1. Ag1 Nb5 (Cmmm, no. 65), -3% axial strain in the [100] direction: hybrid DFT (HSE06) volume 17.6 Å³ per atom
2. Al2 Ga2 O8 Si1 (C2/m, no. 12): DFT-PBEsol volume 9.9 Å³ per atom
3. C5 Hf1 Nb2 Si2 (R3m, no. 160): r2SCAN-L volume 13.1 Å³ per atom
4. As1 Te2 Y3 (P-3m1, no. 164), (0001)-plane biaxial strain: -0.75%: r2SCAN+SOC volume 27.5 Å³ per atom
5. MgHgSe2 (Pmn21): AM05 volume 26.2 Å³ per atom
6. Pt2 S1 Se1 Te2 (R3m, no. 160): rVV10 volume 23.7 Å³ per atom
7. K2CdZrO4 (I-4): DFT (r2SCAN) volume 18.6 Å³ per atom
8. In1 N1 Sn2 (R-3m, no. 166): hybrid DFT (HSE06) volume 20.7 Å³ per atom
9. Cd1 Hg4 Se4 Te1 (I-4m2, no. 119): DFT-PBEsol volume 29.8 Å³ per atom
10. K2 Li1 P1 (R3m, no. 160): PET-OMat-S (machine-learned potential) (remark: doubtful: it relaxed to a cell whose proportions differ from the given one's by over 8%) volume 31.1 Å³ per atom
11. B1 C2 In2 (I4/mmm, no. 139): hybrid DFT (HSE06) volume 13.4 Å³ per atom
12. AgZnPO4 (I-4), +0.8% biaxial strain in the (001) plane: DFT (r2SCAN) volume 14.2 Å³ per atom; vs expt.: unstrained AgZnPO4 (P21/c): volume 14.08 Å³/atom (296 K, diffraction)
13. Ag1 Ni2 Pd1 Sn2 (Cmmm, no. 65): AM05 volume 17.5 Å³ per atom
14. C3 Si1 Sn2 (Imm2, no. 44): DFT (r2SCAN) volume 13.9 Å³ per atom
15. Cl1 Cs4 I4 Tl1 (I4, no. 79), +0.8% axial strain in the [100] direction: DFT (r2SCAN) volume 53.8 Å³ per atom
16. AlGaP2O8 (C2): DFT-PBEsol volume 14.7 Å³ per atom
17. Ag1 Al1 O8 Te2 (C2/m, no. 12): r2SCAN50 volume 13.5 Å³ per atom
18. ordered YSi0.75Ge1.25 (C2, no. 5): DFT-PBEsol volume 20.2 Å³ per atom
19. Ca1 Zn1 (Cmcm, no. 63): r2SCAN+SOC volume 26.1 Å³ per atom
20. Be2 Cd1 Hg1 Te4 (I-4, no. 82): MACE-MPA-0+D3(BJ) (machine-learned potential) volume 27.8 Å³ per atom
21. rhombohedral WS2, -1.2% axial strain in the [1-100] direction: PET-OMAD-S+D3(BJ) (machine-learned potential) volume 16.3 Å³ per atom; vs expt.: unstrained WS2 (R3m): volume 17.74 Å³/atom (diffraction)
22. TiTaMo2 (F-43m): DFT-PBEsol volume 15.8 Å³ per atom
23. O3 Pb1 Sr1 (C2/m, no. 12): SevenNet-l3i5+D3(BJ) (machine-learned potential) volume 16.7 Å³ per atom; vs expt.: O3 Pb1 Sr1 (Pnma): volume 14.54 Å³/atom (diffraction)
24. Bi1 Rh1 Zr1 (F-43m, no. 216): BLYP volume 23.7 Å³ per atom